DFT results

When AgLa2PdSb4 (P-4m2) is calculated with DFT-r2SCAN, the DOS within ~0.4 eV of E_F is 0.523 states/eV per atom. When a neutral niobium-site vacancy (VNb) (site 4 of 4) in AlC2Nb2W (P3m1) (periodic cell with 48 atoms) is calculated with DFT-HSE06, the DOS within ~0.4 eV of E_F is 0.312 states/eV per atom. Experimentally, CoGeMn (P63/mmc) has an ordered moment of 2.4 μB (hexagonal Ni2In-type, for Mn, NMR). We ran WC on CoGeMn (P6_3/mmc) and found that its DOS within ~0.4 eV of E_F is 0.791 states/eV per atom, its spin polarisation near the Fermi level is -11.38 % and its highest spin magnetic moment among all atomic sites is 2.414 μ_B. When Al4In2N3P3 (Cm) is calculated with r²SCAN+D4, the DOS within ~0.4 eV of E_F is 0.082 states/eV per atom. When a neutral gold-site vacancy (VAu) in AuGaTiZn (Pmmm) (periodic cell with 32 atoms) is calculated with DFT-r2SCAN, the DOS within ~0.4 eV of E_F is 0.600 states/eV per atom. When CoNi2Pt3 (C2/m) is calculated with DFT-PBEsol, the DOS within ~0.4 eV of E_F is 1.315 states/eV per atom, the spin polarisation near the Fermi level is -37.48 % and the highest spin magnetic moment among all atomic sites is 1.945 μ_B. When substitutional hafnium on the lanthanum site (HfLa) in La2NiRu3 (R-3m) (site fraction 1/8) is calculated with DFT-PBEsol, the DOS within ~0.4 eV of E_F is 0.947 states/eV per atom. When neutral interstitial nitrogen (N_{i}) in Al3La3PdSi2 (P31m) (periodic cell with 27 atoms) is calculated with OFR2, the DOS within ~0.4 eV of E_F is 0.445 states/eV per atom. We ran PBEsol+SOC on Al2FeGa4Y2 (I4/mmm) and found that its DOS within ~0.4 eV of E_F is 0.473 states/eV per atom, its highest spin magnetic moment among all atomic sites is 1.415 μ_B and its largest absolute orbital contribution to an atom's magnetic moment is 0.072 μ_B. We ran WC on substitutional carbon on the oxygen site (CO) (5-fold site) in güggenite (Cu2MgO3) (with 16.7% carbon) and found that its DOS within ~0.4 eV of E_F is 0.349 states/eV per atom. When ordered NbWS3.5Se0.5 (P1) is calculated with mBEEF, the DOS within ~0.4 eV of E_F is 0.453 states/eV per atom. When substitutional palladium on the copper site (PdCu) (13-fold site) in Cu7Ni2 (P-62m) (with 4.76% palladium) is calculated with DFT-r2SCAN, the DOS within ~0.4 eV of E_F is 0.643 states/eV per atom. When La8Ir3Te4Se (R-3m) is calculated with r²SCAN+rVV10+SOC, the DOS within ~0.4 eV of E_F is 0.660 states/eV per atom. We ran BLYP on substitutional strontium on the barium site (SrBa) in BaSi2 (R-3m) (site fraction 1/8) and found that its DOS within ~0.4 eV of E_F is 0.302 states/eV per atom. We ran SCAN+rVV10 on a neutral He interstitial in Y2RhAl8 (P4/mmm) (33-atom cell) and found that its DOS within ~0.4 eV of E_F is 0.272 states/eV per atom. We ran DFT-r2SCAN on a neutral Ga interstitial in La2Au4Ga3Sb (P-4m2) (30-atom cell) and found that its DOS within ~0.4 eV of E_F is 0.427 states/eV per atom. We ran mBEEF on substitutional iron on the copper site (FeCu) in Al3Cu2NiZr3 (P31m) (site fraction 1/6) and found that its DOS within ~0.4 eV of E_F is 0.597 states/eV per atom. When a neutral Si-on-Sc antisite in Sc3Si5 (P31m) (24-atom cell) is calculated with TM (remark: doubtful: the average over energy may be far from the value at the Fermi level itself, and can even change the other way), the DOS within ~0.4 eV of E_F is 0.355 states/eV per atom. We ran DFT-HSE06 on Au6Ba2PdSi (R-3m) and found that its DOS within ~0.4 eV of E_F is 0.340 states/eV per atom. When Ag8Sn (I4/mmm) is calculated with DFT (LDA), the DOS within ~0.4 eV of E_F is 0.274 states/eV per atom. We ran DFT-PBEsol on CuSr2 (I4/mcm) and found that its DOS within ~0.4 eV of E_F is 0.828 states/eV per atom. When a neutral silicon-site vacancy (VSi) (10-fold site) in ordered Zr0.5Ti0.5Ge0.5Si1.5 (C222_1) (periodic cell with 36 atoms) is calculated with DFT-PBEsol, the DOS within ~0.4 eV of E_F is 0.440 states/eV per atom. We ran DFT-PBEsol on Co8Nb (Immm) and found that its DOS within ~0.4 eV of E_F is 1.201 states/eV per atom, its spin polarisation near the Fermi level is -51.89 % and its highest spin magnetic moment among all atomic sites is 1.326 μ_B. We ran DFT-r2SCAN on a neutral tungsten-on-molybdenum antisite (WMo) in MoN3W2 (P-6m2) (periodic cell with 24 atoms) and found that its DOS within ~0.4 eV of E_F is 0.459 states/eV per atom. When Hf2Ni (I4/mcm) is calculated with DFT-r2SCAN (remark: doubtful: the average over energy may be far from the value at the Fermi level itself, and can even change the other way), the DOS within ~0.4 eV of E_F is 1.042 states/eV per atom. We ran optB86b-vdW on a neutral platinum-site vacancy (VPt) (11-fold site) in GeNiPt5Si2 (Cm) (periodic cell with 27 atoms) and found that its DOS within ~0.4 eV of E_F is 0.271 states/eV per atom. When FeRhS4 (P2_1/c) is calculated with DFT-HSE06, the DOS within ~0.4 eV of E_F is 0.514 states/eV per atom. When Al2In2N3P (P3m1) is calculated with r²SCAN+SOC, the DOS within ~0.4 eV of E_F is 0.128 states/eV per atom. We ran DFT-HSE06 on substitutional tungsten on the silicon site (WSi) in Mn5Si3-type Nb5Si3 (site fraction 1/12) and found that its DOS within ~0.4 eV of E_F is 0.453 states/eV per atom. When substitutional gallium on the nickel site (GaNi) (next to 6 Cu and 6 Ni) in Co2Cu3Ni (P3m1) (with 16.7% gallium) is calculated with DFT-PBEsol, the DOS within ~0.4 eV of E_F is 0.838 states/eV per atom, the spin polarisation near the Fermi level is -52.35 %, the total spin moment m_s of the cell is 20.79 μ_B and the highest spin magnetic moment among all atomic sites is 1.656 μ_B. We ran SG4 on Ag2Mg4PdSn (R-3m) and found that its DOS within ~0.4 eV of E_F is 0.294 states/eV per atom. When a neutral rhodium-on-nickel antisite (RhNi) (site 2 of 2) in FeNi6Rh (P-6m2) (periodic cell with 24 atoms) is calculated with DFT-HSE06 (remark: doubtful: the cells may be in different spin or electronic states, so their differences needn't come from the stated change), the DOS within ~0.4 eV of E_F is 0.256 states/eV per atom, the spin polarisation near the Fermi level is -12.49 % and the total spin moment m_s of the cell is 28.58 μ_B.